Mg2Zn2S3Se (space group P1), P1 order with 67% unlike pairs | PBE (remark: doubtful: it relaxed to a cell whose proportions differ from the given one's by over 8%) | volume 22.4 Å³/atom
ordered Ti0.5Zr0.5S2 (space group P3m1) | PET-MAD-S 1.6+D3(BJ) (machine-learned potential) | volume 21.2 Å³/atom
ordered W0.75Mo0.25Ge0.75Si1.25 (space group Cm), uniaxial [001] strain of -1.6% | CHGNet 0.3.0 (machine-learned potential) | volume 14.4 Å³/atom
BaPbTi2O6 (space group P4/mmm) | PBEsol | volume 12.4 Å³/atom
CdCl2-type NiCl2 (space group R-3m), -1.5% biaxial strain in the (0001) plane | LDA | volume 17.6 Å³/atom [lab value: unstrained NiCl2 (R-3m): volume = 20.31 Å³/atom (diffraction)]
ordered PbZr0.5Ti0.5O3 (space group Pmm2), -1.5% (001) biaxial strain | PBEsol | volume 13.6 Å³/atom
Cd2OS (space group P3m1), +2.4% (0001) biaxial strain | rev-vdW-DF2 | volume 21.6 Å³/atom
MgO (magnesium oxide), +1.5% (111) biaxial strain | rigid-ion Morse (force field) | volume 9.7 Å³/atom [lab value: unstrained MgO (Fm-3m): volume = 9.33 Å³/atom (298 K, diffraction)]
wurtzite indium phosphide (space group P63mc) | PBEsol | volume 25.4 Å³/atom [lab value: InP (F-43m): volume = 25.27 Å³/atom (diffraction)]
α-tin (space group Fd-3m) | PBEsol | volume 34.7 Å³/atom [lab value: volume = 34.19 Å³/atom (diffraction)]
SrC2N2S2 (space group C2/c) | r2SCAN | volume 19.2 Å³/atom [lab value: volume = 19.12 Å³/atom (diffraction)]
W2MoNbTe8 (space group P3m1), at a pressure of 4 GPa | LDA | volume 23.0 Å³/atom